## CoPt (No. 141)
DFT (PBE) results
formation enthalpy: -0.06 eV atom⁻¹
lab value: CoPt (P4/mmm): formation enthalpy -25 kJ/mol (thermochemical compilation)

## MgBe2H6 (F222)
r2SCAN meta-GGA results
formation enthalpy: -0.10 eV atom⁻¹

## BiMnS2Cl (No. 62)
r2SCAN meta-GGA results
formation enthalpy: -0.91 eV atom⁻¹

## quadruple perovskite YMn3Al4O12
r²SCAN+U results
formation enthalpy: -2.98 eV atom⁻¹

## BaPtF5 (P-1)
r2SCAN meta-GGA results
formation enthalpy: -2.69 eV atom⁻¹

## LaAu2Al3 (No. 191)
DFT (PBE) results
formation enthalpy: -0.66 eV atom⁻¹

## cesium bisulfate (CsHSO4) (No. 1)
DFT (PBEsol) results
formation enthalpy: -1.66 eV atom⁻¹
lab value: CsHSO4 (P21/c): formation enthalpy -1158.1 kJ/mol (298 K)

## KTaSe3 (C2/m), no spin
r²SCAN+rVV10 results
formation enthalpy: -1.06 eV atom⁻¹

## YNiB4 (No. 65)
r2SCAN meta-GGA results
formation enthalpy: -0.57 eV atom⁻¹

## TaRe2 (No. 194)
r2SCAN meta-GGA results
formation enthalpy: -0.17 eV atom⁻¹

## Cs3Al2TaO7 (No. 194)
r2SCAN meta-GGA results
formation enthalpy: -2.74 eV atom⁻¹

## InVCl3 (No. 148)
r²SCAN+U+rVV10 results
formation enthalpy: -1.31 eV atom⁻¹

## Dy3MgRh3 (No. 148)
DFT (PBE) results
formation enthalpy: -0.69 eV atom⁻¹

## Sr2Mg3H10 (No. 12)
r2SCAN meta-GGA results
formation enthalpy: -0.44 eV atom⁻¹

## ZnNi(CN)4 (P42/mcm)
r2SCAN meta-GGA results
formation enthalpy: 0.17 eV atom⁻¹

## Cs2MgF4 (No. 139)
HSE06 hybrid DFT results
formation enthalpy: -3.17 eV atom⁻¹